Calculated properties

When YbIn2O4 [C2/m, No. 12] (under +1.5% shear between [0001] and [1-100]) is calculated with r2SCAN (remark: 4f levels left out), the computed lowest direct band-gap energy E_dir is 1.001 eV.
When S (sulfur) [Cmme, No. 67] is calculated with HSE06+D3, the computed lowest direct band-gap energy E_dir is 1.982 eV and the direction-averaged hole mass mh (harmonic mean) is 0.810 m₀.
We ran DD-RSH-CAM on La2ZnPtO6 [P21/c, No. 14] and found that its computed lowest direct band-gap energy E_dir is 4.292 eV.
When In2MoO6 [I-42m, No. 121] is calculated with r2SCAN, the computed lowest direct band-gap energy E_dir is 2.935 eV.
When SnAs4Se7 [P-3m1, No. 164] (under uniaxial strain of +1.2% in the [11-20] direction) is calculated with LDA, the computed lowest direct band-gap energy E_dir is 0.269 eV.
We ran r²SCANh on Pb2SSe [P3m1, No. 156] (at the lattice parameters of Hg2SSe) and found that its computed lowest direct band-gap energy E_dir is 1.125 eV. Experiment gives unstrained PbS0.5Se0.5 (alloy, Fm-3m) a band gap of 0.33 eV (300 K).
When tetragonal calcium titanate [I4/mcm, No. 140] is calculated with evGW@r²SCAN, the computed lowest direct band-gap energy E_dir is 4.995 eV. In the lab, CaTiO3 (orthorhombic perovskite, Pnma) shows a smallest direct gap of 3.5 eV (Gamma-Gamma, approximate).
We ran EV93 on Zn3PbTe4 [P-43m] and found that its computed lowest direct band-gap energy E_dir is 1.479 eV.